DFT results

With DFT-PBEsol, we obtain for rhombohedral K4ZnP2 [R-3m] ((0001) plane strained biaxially by +4.5%) a lowest ω_opt(Γ) (< 0 if imaginary) of 44.05 cm-1.

Calculations on cubic boron arsenide with DFT (LDA) yield an atomic volume of 13.4 Å3/atom. In experiments on it, the volume is 13.63 Å³/atom (diffraction).

Calculations on trigonal GaAlNP [P3m1] (-2% strain applied along the [11-20] axis) with DFT-PBEsol yield a mean lateral strain ε_lat of 0.582 %.

With RPBE, we obtain for InAl [R-3m] (at 8 GPa) an average DOS within approximately ±0.2 eV of the Fermi level of 0.391 states/eV per atom and an average vF of 14.58 10⁵ m/s.

With PET-OMat-S (machine-learned potential), we obtain for CdPb3SeTe3 [P4/mmm] a formation energy from the elements of -0.37 eV atom⁻¹.

Calculations on monoclinic AgPd6AuSn4 [C2/m] ((001) plane strained biaxially by -2%) with PET-OMAD-S (machine-learned potential) yield a strain energy Es of 2.842 meV per atom and a mean in-plane normal stress in the tension-positive convention of -1.279 GPa.

With DFT-PBEsol, we obtain for tetragonal Pb2SnTiO6 [P4/mmm] (remark: doubtful) an average electron effective mass of 0.70 m_e.

With GW (G0W0 from PBEsol), we obtain for monoclinic Nb2O5 (niobia) [P2/m] a computed direct band gap of 3.646 eV. In the lab, Nb2O5 (orthorhombic, Pbam) shows a band gap of 3.5 eV.